First-principles data

At the PBE level, rock-salt YS (+2% [110] uniaxial strain) shows a N(E) within ~0.2 eV of EF of 0.457 states/eV per atom, a mean carrier speed at the Fermi energy of 8.573 10⁵ m/s, an isotropically averaged Drude plasma energy of 6.674 eV, a directionally averaged resistivity–mean free path product of 10.29 10⁻¹⁶ Ω m², an energy relative to the unstrained structure of 1.644 meV per atom and a uniaxial tensile stress (negative in compression) of 1.426 GPa.
At the r2SCAN level, rock-salt YSe (space group Fm-3m) shows a N(E) within ~0.2 eV of EF of 0.489 states/eV per atom, a mean carrier speed at the Fermi energy of 8.620 10⁵ m/s, an isotropically averaged Drude plasma energy of 6.474 eV and a directionally averaged resistivity–mean free path product of 10.72 10⁻¹⁶ Ω m².
According to revPBE, nickeline (NiAs) (space group #194) (+2% (0001) biaxial strain, out-of-plane dimension fixed) has a N(E) within ~0.2 eV of EF of 0.702 states/eV per atom, an energy relative to the unstrained structure of 9.561 meV per atom and an average in-plane normal stress (+ tensile, − compressive) of 4.771 GPa.
At the PBEsol level, AgTi (space group #129) shows a N(E) within ~0.2 eV of EF of 0.579 states/eV per atom, a mean carrier speed at the Fermi energy of 3.842 10⁵ m/s, an isotropically averaged Drude plasma energy of 4.061 eV, a Drude ħω_p (ab-plane component) of 4.385 eV, an intraband plasma frequency ωp (E ∥ c) of 3.320 eV and a directionally averaged resistivity–mean free path product of 12.99 10⁻¹⁶ Ω m².
At the PBEsol level, hexagonal WC (space group #187) shows a N(E) within ~0.2 eV of EF of 0.147 states/eV per atom, an isotropically averaged Drude plasma energy of 3.315 eV, a Drude ħω_p (ab-plane component) of 3.351 eV, an intraband plasma frequency ωp (E ∥ c) of 3.241 eV, a directionally averaged resistivity–mean free path product of 24.80 10⁻¹⁶ Ω m² and an in-plane ρλ product of 23.51 10⁻¹⁶ Ω m².
According to PBE, MoZrSi₂ (space group #166) has a N(E) within ~0.2 eV of EF of 0.632 states/eV per atom and a mean carrier speed at the Fermi energy of 3.496 10⁵ m/s.
At the r2SCAN level, TaAlRu2 (space group P4/mmm) shows a N(E) within ~0.2 eV of EF of 0.201 states/eV per atom, a mean carrier speed at the Fermi energy of 4.939 10⁵ m/s, an isotropically averaged Drude plasma energy of 3.432 eV, a Drude ħω_p (ab-plane component) of 3.834 eV, an intraband plasma frequency ωp (E ∥ c) of 2.437 eV and a directionally averaged resistivity–mean free path product of 28.15 10⁻¹⁶ Ω m².
At the r2SCAN level, WC-type NbN (+1% [112̄0] uniaxial strain) shows a N(E) within ~0.2 eV of EF of 0.083 states/eV per atom, an energy relative to the unstrained structure of 1.658 meV per atom and a uniaxial tensile stress (negative in compression) of 4.935 GPa.
At the LDA level, AuLaGe (space group #186) (under an applied pressure of 2 GPa) (remark: doubtful) shows a N(E) within ~0.2 eV of EF of 0.273 states/eV per atom.
According to r2SCAN, Ti2CGa (space group P63/mmc) (on the lattice of Ti2CSn) has a N(E) within ~0.2 eV of EF of 0.333 states/eV per atom.
At the r2SCAN level, In₂Li₃ (space group #166) (under +4.5% shear between [11̄00] and [0001]) shows a N(E) within ~0.2 eV of EF of 0.202 states/eV per atom, an energy relative to the unstrained structure of 2.301 meV per atom and a tangential stress of 0.926 GPa.
At the r2SCAN level, SnS (space group P42/mmc) shows a N(E) within ~0.2 eV of EF of 0.504 states/eV per atom and a mean carrier speed at the Fermi energy of 4.556 10⁵ m/s.
At the PBEsol level, bcc Li (under an applied pressure of 3 GPa) shows a N(E) within ~0.2 eV of EF of 0.465 states/eV per atom, a mean carrier speed at the Fermi energy of 8.171 10⁵ m/s, a GH of 4.47 GPa, an E_VRH of 12.60 GPa, an elastic stiffness constant C11 of 24.19 GPa and an elastic stiffness constant C12 of 23.12 GPa. In the lab, Li (bcc, Im-3m) at ambient pressure shows a Young's modulus of 11.47 GPa (83 K) and a C12 of 11.44 GPa (single crystal, 298 K). In the lab, Li (cubic, Im-3m) at ambient pressure shows a C11 of 13.5 GPa (single crystal, 298 K, adiabatic). In the lab, Li (β (bcc, A2), Im-3m) at ambient pressure shows a shear modulus of 4.2 GPa.
According to PBEsol, Ag3Sn (space group P-3m1) has a N(E) within ~0.2 eV of EF of 0.294 states/eV per atom, a mean carrier speed at the Fermi energy of 11.12 10⁵ m/s, an isotropically averaged Drude plasma energy of 8.261 eV, a Drude ħω_p (ab-plane component) of 8.523 eV, an intraband plasma frequency ωp (E ∥ c) of 7.710 eV and a directionally averaged resistivity–mean free path product of 9.500 10⁻¹⁶ Ω m².
According to optB88-vdW, rock-salt LaS (biaxially strained by +2% in the (001) plane) has a N(E) within ~0.2 eV of EF of 0.515 states/eV per atom, a mean carrier speed at the Fermi energy of 7.937 10⁵ m/s, an energy relative to the unstrained structure of 13.50 meV per atom and an average in-plane normal stress (+ tensile, − compressive) of 3.941 GPa.
At the PBEsol level, MoP (space group P-6m2) (+0.75% uniaxial strain along [1-100]) shows a N(E) within ~0.2 eV of EF of 0.391 states/eV per atom, a mean carrier speed at the Fermi energy of 6.207 10⁵ m/s, an isotropically averaged Drude plasma energy of 5.540 eV, a directionally averaged resistivity–mean free path product of 10.93 10⁻¹⁶ Ω m², an energy relative to the unstrained structure of 0.734 meV per atom and a uniaxial tensile stress (negative in compression) of 2.173 GPa.
According to PBEsol, antifluorite SnMg₂ (space group #225) (under an applied pressure of 1 GPa) has a N(E) within ~0.2 eV of EF of 0.075 states/eV per atom, a GH of 29.85 GPa, an E_VRH of 74.24 GPa, an elastic stiffness constant C11 of 82.18 GPa, an elastic stiffness constant C12 of 31.23 GPa and an elastic stiffness constant C44 of 33.19 GPa. Experiment gives SnMg2 (Fm-3m) at ambient pressure a shear modulus of 34.2 GPa (Voigt average from measured stiffnesses), a C11 of 82.4 GPa (sound velocities), a C12 of 20.8 GPa (300 K) and a C44 of 36.6 GPa.
According to r2SCAN, fluorite-type ScH₂ (space group #225) has a N(E) within ~0.2 eV of EF of 0.223 states/eV per atom, a mean carrier speed at the Fermi energy of 5.922 10⁵ m/s, an isotropically averaged Drude plasma energy of 4.846 eV and a directionally averaged resistivity–mean free path product of 12.65 10⁻¹⁶ Ω m².
At the PBEsol level, gamma-MoC (space group P-6m2) (at 10 GPa) shows a N(E) within ~0.2 eV of EF of 0.202 states/eV per atom, a mean carrier speed at the Fermi energy of 5.901 10⁵ m/s, a GH of 273.0 GPa, an E_VRH of 671.7 GPa, an elastic stiffness constant C11 of 709.6 GPa and an elastic stiffness constant C12 of 262.8 GPa.
At the PBEsol level, K (space group Im-3m) shows a N(E) within ~0.2 eV of EF of 0.740 states/eV per atom, a mean carrier speed at the Fermi energy of 8.282 10⁵ m/s, a GH of 1.31 GPa, an E_VRH of 3.53 GPa, an elastic stiffness constant C11 of 4.23 GPa and an elastic stiffness constant C12 of 3.53 GPa. Measurements on it find a shear modulus of 1.3 GPa (bcc), a Young's modulus of 3.4 GPa, a C11 of 3.715 GPa (single crystal) and a C12 of 3.14 GPa (A2, single crystal, 298 K, adiabatic).
At the r2SCAN level, alpha-Ca (+2% (111) biaxial strain, out-of-plane dimension fixed) shows a N(E) within ~0.2 eV of EF of 1.202 states/eV per atom, a mean carrier speed at the Fermi energy of 4.808 10⁵ m/s, an isotropically averaged Drude plasma energy of 4.748 eV, an intraband plasma frequency ωp (E ∥ c) of 4.872 eV, a directionally averaged resistivity–mean free path product of 12.72 10⁻¹⁶ Ω m² and an in-plane ρλ product of 13.17 10⁻¹⁶ Ω m².
At the vdW-DF-cx level, HfZrC (space group R3m) shows a N(E) within ~0.2 eV of EF of 0.495 states/eV per atom, a mean carrier speed at the Fermi energy of 3.954 10⁵ m/s, an isotropically averaged Drude plasma energy of 3.948 eV, a Drude ħω_p (ab-plane component) of 4.210 eV, an intraband plasma frequency ωp (E ∥ c) of 3.364 eV and a directionally averaged resistivity–mean free path product of 14.65 10⁻¹⁶ Ω m².
According to optB86b-vdW, MoHfN₂ (space group #187) has a N(E) within ~0.2 eV of EF of 0.270 states/eV per atom, a mean carrier speed at the Fermi energy of 2.406 10⁵ m/s, an isotropically averaged Drude plasma energy of 1.973 eV, a Drude ħω_p (ab-plane component) of 2.284 eV, an intraband plasma frequency ωp (E ∥ c) of 1.115 eV and a directionally averaged resistivity–mean free path product of 32.04 10⁻¹⁶ Ω m².
At the PBE level, Nb3Ag (space group Cmmm) shows a N(E) within ~0.2 eV of EF of 0.760 states/eV per atom and a mean carrier speed at the Fermi energy of 4.336 10⁵ m/s.